zinc-blende CdS in F-43m; GGA-PBEsol; formation energy -0.65 eV/atom [observed: formation enthalpy = -148 kJ/mol (give or take 0.022, at 298 K, by oxide melt solution calorimetry)]
H-phase Ti₂CS; r²SCAN; formation energy -1.47 eV/atom
trigonal Al₃Ir₂Co in P3̄m1, No. 164; LAK (remark: doubtful: it includes the strain energy of another functional's geometry); formation energy -0.88 eV/atom
cubic SnZnMg in F4̄3m, No. 216; PET-OMAD-S (machine-learned potential); formation energy -0.13 eV/atom
orthorhombic WSn₃O₈ in Immm, No. 71; GGA-PBEsol; formation energy -1.77 eV/atom
rhombohedral Hf₂CN in R3m, No. 160; PET-OMat-S (machine-learned potential); formation energy -1.01 eV/atom
orthorhombic MoTaN₂ in Imm2, No. 44; WC (remark: doubtful: it includes the strain energy of another functional's geometry); formation energy -0.95 eV/atom
tetragonal WSiC₂ in P4̄m2, No. 115; GGA-PBEsol; formation energy 0.45 eV/atom
tetragonal Al₃RuPtRh in P4mm, No. 99; PET-OMat-S (machine-learned potential); formation energy -0.95 eV/atom
tetragonal MoWGe in I4̄m2, No. 119; SevenNet-l3i5 (machine-learned potential); formation energy 0.54 eV/atom
Ba2NBr in R-3m; GGA-PBEsol; formation energy -1.38 eV/atom
rhombohedral Al₂YScN₄ in R3m, No. 160; PET-OMat-S (machine-learned potential); formation energy -1.39 eV/atom
rhombohedral calcium subnitride in R3̄m, No. 166; MACE-MPA-0 (machine-learned potential); formation energy -0.79 eV/atom
HfMoTi2N4 in I-4m2; GGA-PBEsol; formation energy -1.49 eV/atom
NaLi2Rh3O6 in C2/m; GGA-PBEsol; formation energy -1.27 eV/atom
trigonal Li₂F in P3̄m1, No. 164; PW91; formation energy -1.90 eV/atom